Computed values

TlNbF8 (space group Amm2); r2SCAN; enthalpy of formation -2.76 eV per atom
ordered CuAlS₀.₅Se₁.₅ (space group #1); r2SCAN; directional harmonic mean hole mass ⟨1/mh*⟩⁻¹ 0.565 m0
K2InH5 (space group P4/mmm); PBEsol; bulk modulus K 18 GPa
stannite-type CZGS; PBEsol; directional harmonic mean hole mass ⟨1/mh*⟩⁻¹ 0.248 m0; median energy of optical excitations 4.063 eV
SnZrO₄ (space group #47); HLE17; calculated band gap 2.36 eV
ordered Sc₀.₂In₀.₆Al₀.₂N (space group #44), +3% biaxial strain in the (001) plane; MACE-MPA-0 (machine-learned potential); energy relative to the unstrained structure 9.162 meV per atom; average in-plane stress (tensile positive) 3.247 GPa
ordered Ba₀.₅Ca₁.₅Rh₃Cu (space group #160), -3.6% uniaxial strain along [0001], other dimensions held; r2SCAN; average distance from each atom to its closest neighbor 2.697 Å; shortest Rh–X distance (X in the first shell) 2.539 Å; longest Rh–X distance (X = first-shell neighbor) 3.138 Å
ordered Ga₀.₇₅Al₀.₂₅Te₀.₂₅Se₀.₇₅ (space group #156); PET-OMAD-S+D3(BJ) (machine-learned potential) (remark: without LO-TO splitting); highest Γ-point phonon frequency 408 cm⁻¹
Bi₂ZnSn₂ (space group #139); r2SCAN+SOC; DOS within ~0.2 eV of EF 0.513 states/eV per atom
hydrogen chloride (space group #62), at 3 GPa; LDA; directional harmonic mean hole mass ⟨1/mh*⟩⁻¹ 0.953 m0
PtNiSi₂ (space group #31); PBEsol; atomic volume 13.4 Å³/atom
MoMgN₂ (space group #194), +1.5% shear strain between [11-20] and [0001]; mTASK; median energy of optical excitations 5.426 eV
zirconium(IV) sulfide (space group #186); LDA; atomic volume 21.3 Å³/atom
orthorhombic iron disilicide, -1% biaxial strain in the (010) plane; GLLB-SC; directional harmonic mean hole mass ⟨1/mh*⟩⁻¹ 0.257 m0; vs measured: unstrained FeSi2 (Cmce): hole mass = 0.9 m_e (multi-band fit to Udono's measured conductivity)
WMnN₂ (space group #194); PBEsol (remark: doubtful); electron spin polarization in an energy window around EF -4.77 %
CrZrSb (space group #62), +1.6% uniaxial strain along [010], other dimensions held; r2SCAN; average distance from each atom to its closest neighbor 2.788 Å; shortest Cr–X distance (X in the first shell) 2.710 Å; longest Cr–X distance (X = first-shell neighbor) 3.318 Å
Bi₂CaO₆ (space group #162); MACE-MPA-0 (machine-learned potential); lowest optical phonon frequency at Γ (imaginary shown as negative) 67.99 cm⁻¹
NbCrSr₂O₆ (space group #12), spins alternating (010) planes; HSE06; largest atomic spin magnetic moment 2.765 Bohr magnetons
SbO₂IF₈ (space group #14); HSE06+D3(BJ); lowest optical phonon frequency at Γ (imaginary shown as negative) 29.48 cm⁻¹
PbPtH₆ (space group #166); B1WC; calculated band gap 3.82 eV
ordered Zr₀.₂₅Ti₀.₇₅O₂ (space group #6), -2.4% uniaxial strain along [010]; PET-MAD-S 1.6 (machine-learned potential); energy relative to the unstrained structure 7.416 meV per atom; stress along the uniaxial loading direction (positive for tension) -8.316 GPa
WVO4 (space group I41md), +1.5% uniaxial strain along [100]; TASK; DOS within ~0.4 eV of EF 0.358 states/eV per atom
VPd3 (space group Pm-3m), +4.5% uniaxial strain along [001]; PBEsol; net spin moment 0.31 μB/atom
SrCd2F6 (space group C2/m); LDA; calculated band gap 3.63 eV
nickel (space group #229); PBEsol; density 9.321 g/cm3; average distance from each atom to its closest neighbor 2.386 Å; unit-cell edge length a 2.755 Å; closest interatomic contact involving nickel 2.386 Å; vs measured: Ni (bcc, Im-3m): a = 2.82 Å (film, for GaAs(001), epitaxial on GaAs(001), grown at 170 K); Ni (fcc, Fm-3m): density = 8.8 g/cm³ (298 K)
Zr2Ti4GeAs2 (space group Amm2), +1% biaxial strain in the (001) plane; PET-MAD-S 1.6 (machine-learned potential); atomic volume 17.9 Å³/atom
AgTlSiSe4 (space group I-4); PET-OMAD-S (machine-learned potential); modulus of rigidity (Hill average) 18.10 GPa; Hill Young's modulus EH 45.55 GPa; elastic modulus C11 48.77 GPa; elastic modulus C12 28.38 GPa; elastic modulus C13 22.25 GPa; elastic modulus C33 41.62 GPa
ordered HgSe₀.₂Te₀.₈ (space group #119), +1.8% shear strain between [001] and [110]; HSE06; calculated band gap 0.00 eV
MnScNS (space group #123); r2SCAN; net spin moment 1.13 μB/atom
C₄H₄AlI₃N₂ (space group #2), on the lattice of C4H4GaI3N2; optPBE-vdW (remark: doubtful); electron effective mass 4.76 m0
NbLaSrBaO₆ (space group #8); r2SCAN; median energy of optical excitations 8.223 eV
VMo₃S₂Se₆ (space group #6), -2.4% biaxial strain in the (001) plane; rev-vdW-DF2; calculated band gap 0.00 eV